DFT results

| Formula | Symmetry | Method | Remark | Formation energy [eV/atom] | experiment |
|---|---|---|---|---|---|
| Fe₅Ge₃ (iron germanide) | Im-3m, no. 229 | r²SCAN | doubtful | 0.2 | - |
| Ag₂PbMnCl₆ (silver lead manganese chloride) | R-3, no. 148 | r²SCAN | - | -1.1 | - |
| chalcostibite copper antimony disulfide | - | PBEsol | - | -0.3 | formation enthalpy = -126.9 kJ/mol (powder, 298 K, EMF with a Cu+ solid electrolyte) |
| MgRhPdZn intermetallic | F-43m, no. 216 | HSE06 | doubtful: it includes the strain energy of another functional's geometry | -0.7 | - |
| BaMoSbO6 | P312 | r²SCAN | - | -2.2 | - |
| Y6In3O2 | I4/mmm | HSE06 | doubtful: it includes the strain energy of another functional's geometry | -1.4 | - |
| SrCuGaN (strontium copper gallium nitride) | P4/nmm, no. 129 | r²SCAN | - | -0.5 | - |
| Au3AgSn3 | R-3 | HSE06 | - | 0.0 | - |
| Al₂S₂Se | I4₁md, no. 109 | LDA | - | -1.0 | - |
| HfV₂MoO₁₀ (hafnium vanadium molybdenum oxide) | Pmn2₁, no. 31 | HSE06 | - | -2.5 | - |
| MgScZr₂ intermetallic | Pmm2, no. 25 | r²SCAN | - | 0.0 | - |
| CdMg₃Zn₂O₆ (cadmium magnesium zinc oxide) | Cm, no. 8 | LDA | doubtful: it includes the strain energy of another functional's geometry | -2.1 | - |
| Ti₄Rh₅Al intermetallic | P4/mmm, no. 123 | r²SCAN | - | -0.9 | - |
| BeNa₂SnSe₄ (beryllium sodium tin selenide) | I-42m, no. 121 | PBEsol+D3(BJ) | doubtful: it includes the strain energy of another functional's geometry | -0.7 | - |
| Zr₂TiN (zirconium titanium nitride) | Immm, no. 71 | MACE-MPA-0 (machine-learned potential) | - | -0.9 | - |
| A15 Nb3Ge | Pm-3n | HSE06 | - | -0.4 | - |
| Ru₂NiCuLa₂Ge₄ | C222, no. 21 | HSE06 | - | -0.7 | - |
| La₃Ag₂Zn intermetallic | P4/mmm, no. 123 | r²SCAN | - | -0.3 | - |
| MoTi₃C₃N | R3m, no. 160 | r²SCAN | - | -1.0 | - |
| GaAl₄InSe₅S | Cm, no. 8 | r2SCAN-L | doubtful: it includes the strain energy of another functional's geometry | -0.8 | - |
| Cs₂GeI₄ | I4/mmm, no. 139 | PET-OMat-S+D3(BJ) (machine-learned potential) | - | -1.3 | - |
| Hf₅BN₄ | I4/m, no. 87 | SCAN+rVV10 | doubtful: it includes the strain energy of another functional's geometry | -1.8 | - |
| Ni₂InTe (nickel indium telluride) | Pbcm, no. 57 | PBEsol | - | -0.2 | - |
| NiSe | R-3m | LDA | - | -0.2 | NiSe (phase not stated): formation enthalpy = -14.1 kcal/mol, or -0.306 eV/atom (298 K) |